Calculated properties

AgCa2Br5 in No. 15 | MGGAC | calculated band gap: 3.35 eV
SrCdBiF in No. 129, +2% uniaxial strain along [110] | r2SCAN+D3(BJ)-ATM | calculated band gap: 0.87 eV
Y3Ru2Ni in No. 123, -1% biaxial strain in the (110) plane | HSE06 | calculated band gap: 0.00 eV
Cu10SnGe in No. 12 | LDA (VWN) | calculated band gap: 0.00 eV
CaIn2Zn3 in No. 123 | r2SCAN | calculated band gap: 0.00 eV
Al4PAs2Sb in P-42m, on the lattice of Ga4PAs2Sb | SCAN | calculated band gap: 0.91 eV
cubic GaSb, -1% biaxial strain in the (001) plane | mBEEF (remark: doubtful: the gap is so narrow that the bands may be crossed or inverted) | calculated band gap: 0.12 eV; vs expt.: unstrained GaSb (zinc blende, F-43m): band gap 0.72 eV (300 K, optical absorption)
Cu3TaS3Te in No. 160, +2.25% shear strain between [0001] and [1-100] | HSE06 | calculated band gap: 2.44 eV
inverse perovskite Sc3InN, -1.2% uniaxial strain along [110] | LDA | calculated band gap: 0.00 eV
MgIr2Ga in No. 123, +1.5% biaxial strain in the (100) plane | HSE06 | calculated band gap: 0.00 eV
BeMg3S4 in No. 121 | HSE06 | calculated band gap: 4.51 eV
HfVSi2O7 in No. 5, at 4.5 GPa | PBEsol+DMFT | calculated band gap: 3.04 eV
LaYAl2 in No. 38 | HSE06 | calculated band gap: 0.00 eV
HgPbO3 in No. 161 | TM | calculated band gap: 0.00 eV
C49 TiSi2 in Cmcm, -1% biaxial strain in the (100) plane | PBEsol | calculated band gap: 0.00 eV; vs expt.: unstrained TiSi2 (C49, Cmcm): band gap 0 eV (metallic, no gap)
Hg2SnSiBi4 in No. 82 | HSE06 | calculated band gap: 0.00 eV
α-Pt2Si, +1.8% shear strain between [110] and [001] | PBEsol | calculated band gap: 0.00 eV
H2CdO2 in Cm, +3% biaxial strain in the (001) plane, other dimensions held | evGW@r2SCAN | calculated band gap: 4.49 eV; vs expt.: H2CdO2 (P-3m1): band gap 4.45 eV (nanostructure, 40 nm, optical absorption)
MgHg2Te3 in No. 36 | BLYP (remark: doubtful: the gap is so narrow that the bands may be crossed or inverted) | calculated band gap: 0.02 eV
Hg3Ga3TeSe2I3 in No. 157 | HSE06+D3 | calculated band gap: 1.53 eV
Li2CdSnS4 in No. 121, +1.5% biaxial strain in the (001) plane | HSE06 | calculated band gap: 2.89 eV; vs expt.: unstrained Li2CdSnS4 (orthorhombic, Pmn21): band gap 3.26 eV
CsRbAuP in P21/m | PBEsol | calculated band gap: 0.67 eV
Zr2Ag3 in No. 129, -2% biaxial strain in the (100) plane | mBEEF | calculated band gap: 0.00 eV
Li2HgSe in No. 225 | evGW0@r2SCAN | calculated band gap: 0.20 eV
Zn2STe in No. 160 | r2SCAN+rVV10 | calculated band gap: 0.77 eV; vs expt.: ZnS0.5Te0.5 (alloy): band gap 2.36 eV
2H-SnS2 in P-3m1, +1.5% shear strain between [1-100] and [0001] | RS-DDH | calculated band gap: 2.30 eV; vs expt.: unstrained SnS2 (hexagonal, P-3m1): band gap 2.3 eV
Li2HgGeS2Se2 in C2 | DD-PBE0 | calculated band gap: 2.40 eV
SnSi2 in No. 141, -1.5% biaxial strain in the (001) plane | r2SCANh (remark: doubtful) | calculated band gap: 0.73 eV
NiAs-type NbS, +3% biaxial strain in the (10-10) plane | vdW-DF3-opt1 | calculated band gap: 0.00 eV
Pb2ZnSSe2 in No. 44 | HSE06 | calculated band gap: 1.44 eV
Fe5Sn in No. 164 | WC | calculated band gap: 0.00 eV
MgSn2 in No. 166 | vdW-DF2 | calculated band gap: 0.00 eV